Simulation summary

Compound	Space group	System	Method	Remark	Result	lab value
C₆GeSi₅	P3m1	P = 6 GPa	DFT-PBE	-	volume 10.5 Å³ per atom	-
S₄SnZr	C2/m	-	rev-vdW-DF2	-	mean distance from the Zr site to its 6 nearest neighbours 2.582 Å	-
MoReS₃Se	P3m1	(0001) biaxial strain, ε = +3.6%	PBE+D3(BJ)	-	net magnetic moment 0.05 μB per atom	-
manganous pyrophosphate	P2₁/c	+1.6% (001) biaxial strain, out-of-plane dimension fixed	RPBE	not the ground state	mean electron effective mass 3.64 electron masses	-
Al₃Ga₂InN₆	P3m1	-	DFT-PBE	doubtful	mean electronic relative permittivity 5.600; long-wavelength refractive index (mean over directions) 2.366	-
AlInO₃	R3c	(0001) biaxial strain, ε = +4.5%	DFT-PBE	-	strain normal to the (0001) plane -2.772 %	-
Ag₃LiO₆Rh₂	C2/m	uniaxial strain ε = +1.5% along [001]	DFT-PBE	-	volume 12.8 Å³ per atom	-
MoN₃W₂	R3	(0001) biaxial strain, ε = +1.6%	DFT-PBEsol	-	volume 11.8 Å³ per atom	-
ordered WS₀.₅Se₁.₅	P3m1	-	r2SCAN+rVV10	doubtful: it includes the strain energy of another functional's geometry	formation energy -0.68 eV per atom	-
CCl₁₂Ga₇	R3̄	-	PBE+D3(BJ)	-	density of states within about 0.4 eV of the Fermi level 0.152 states/eV per atom	-
rutile hafnium dioxide	-	-	DFT-r2SCAN	-	shear modulus (Hill average) 112.0 GPa; Young's modulus (Hill average) 290.0 GPa; elastic constant C11 294.6 GPa; elastic constant C12 208.1 GPa; elastic constant C13 160.6 GPa	HfO2 (P21/c): shear modulus 109.2 GPa (powder, sonic resonance at room temperature); HfO2 (monoclinic, P21/c): Young's modulus 240 GPa (298 K)
ordered Mg₀.₅Zn₀.₅O	P3m1	uniaxial strain ε = +3% along [112̄0]	GW (G0W0 from PBEsol)	-	calculated smallest direct gap 3.434 eV	Mg0.5Zn0.5O (alloy, P63mc): band gap 4.5 eV (film)